Formula & Symmetry & System & Functional & Remark & Result & experimental value \\
\hline
Ga4NPSb2 & R3m & - & PET-MAD-S 1.6 (machine-learned potential) & - & formation energy -0.05 eV per atom & - \\
monoclinic Ag$_{2}$Cu$_{3}$CoSn$_{2}$ intermetallic & Pm, No. 6 & - & PBEsol & - & formation energy 0.07 eV per atom & - \\
GeMoSe3Te & Pm & - & LDA & - & DOS near E$_{F}$ (about ±0.2 eV) 0.465 states/eV per atom & - \\
CrH3 & Pm-3m & - & MACE-MPA-0 (machine-learned potential) & - & G$_{VRH}$ 110.8 GPa; VRH-averaged elastic modulus E 257.5 GPa; elastic tensor component C$_{11}$ 300.8 GPa; elastic tensor component C$_{12}$ 40.06 GPa; elastic tensor component C$_{44}$ 99.39 GPa; Poisson's ratio (Voigt–Reuss–Hill average) 0.162 & - \\
Pb3STeSe & C2/m & - & PBEsol & - & computed energy band gap 0.30 eV & - \\
anti-CdI2-type dititanium monoxide & P-3m1, No. 164 & - & GFN1-xTB (tight binding) & - & DOS near E$_{F}$ (about ±0.2 eV) 2.315 states/eV per atom; avg. Fermi velocity v$_{F}$ 0.795 10⁵ m/s & - \\
Mg4CuGa & I422 & +0.8% biaxial strain in the (110) plane & HSE06 & - & computed energy band gap 0.00 eV & - \\
cubic MoCl$_{3}$ (molybdenum(III) chloride) & Pm-3m, No. 221 & at 0.5 GPa & SCAN & - & reflectivity at 589 nm 21.77 %; 589 nm refractive index 0.409; absorption index k at 589 nm 0.324; 193 nm refractive index 1.963; absorption index k at 193 nm 1.518 & - \\
rhombohedral In$_{2}$Ga$_{5}$As$_{6}$Sb & R3m, No. 160 & - & AM05 & doubtful: it includes the strain energy of another functional's geometry & formation energy -0.26 eV per atom & - \\
SrCaTi4O10 & P1 & - & HSE12 & - & computed minimum vertical band gap 5.268 eV & - \\
tetragonal Ti$_{3}$Mo$_{4}$ intermetallic & I4/mmm, No. 139 & - & MACE-MPA-0 (machine-learned potential) & - & mean atomic volume 16.1 Å^3/atom & - \\
VCoSi & Pnma & +3% biaxial strain in the (010) plane & PBEsol & - & DOS near E$_{F}$ (about ±0.4 eV) 0.766 states/eV per atom; strain energy 18.10 meV/atom; average of the two in-plane principal stresses (tension taken as positive) 7.732 GPa & - \\
tetragonal CaNiN (calcium nickel nitride) & P4/mmm, No. 123 & - & HSE06 & - & computed energy band gap 0.00 eV & - \\
orthorhombic Mn$_{5}$Ir intermetallic & Amm2, No. 38 & on the lattice of Mn5Ni & r²SCAN-L & - & DOS near E$_{F}$ (about ±0.2 eV) 1.068 states/eV per atom & - \\
monoclinic In$_{3}$Al$_{2}$Ga$_{2}$N$_{2}$As$_{5}$ & Cm, No. 8 & - & PET-OMat-S (machine-learned potential) & - & G$_{VRH}$ 38.79 GPa; VRH-averaged elastic modulus E 98.27 GPa; Poisson's ratio (Voigt–Reuss–Hill average) 0.267; polycrystalline longitudinal sound velocity 4.867 km s⁻¹; v$_{t}$ (polycrystal) 2.745 km s⁻¹; Debye temperature from elastic constants 326.1 K & - \\
monoclinic francium mercury copper sulfide (FrHgCu$_{2}$S$_{2}$) & C2/m, No. 12 & on the lattice of FrAuCu2S2 & BEEF-vdW & - & DOS near E$_{F}$ (about ±0.2 eV) 0.577 states/eV per atom & - \\
rhombohedral LiOsAs$_{2}$O$_{6}$ & R3, No. 146 & - & r2SCAN & - & conduction-band effective mass 1.87 m₀ & - \\
rhombohedral AgBiTe$_{2}$ (silver bismuth ditelluride) & R-3m, No. 166 & started as R-3m & LDA & - & mean atomic volume 27.4 Å^3/atom & AgBiTe2 (P-3m1): volume 29.89 Å³/atom (diffraction) \\
rhombohedral Ba$_{4}$AsO$_{6}$ & R-3c, No. 167 & - & HSE12s+SOC & - & mean atomic volume 17.8 Å^3/atom & - \\
orthorhombic tungsten boride (W$_{2}$B$_{3}$) & Imm2, No. 44 & +0.5% biaxial strain in the (100) plane & PBEsol & - & mean atomic volume 9.7 Å^3/atom & - \\
Pb3BeSSe3 & Cm & - & PBEsol & without LO-TO splitting & ω$_{max}$(Γ) 489 cm⁻¹ & - \\
orthorhombic ordered BeS$_{0.5}$Te$_{0.5}$ & Pmc2$_{1}$, No. 26 & - & PBEsol & - & formation energy -0.66 eV per atom & - \\
TiPt2Al & P4/mmm & -1% biaxial strain in the (001) plane & PBEsol & - & mean atomic volume 14.5 Å^3/atom & - \\
Na2SiMoN4 & I-4 & - & r²SCAN-L & - & conduction-band effective mass 1.48 m₀ & - \\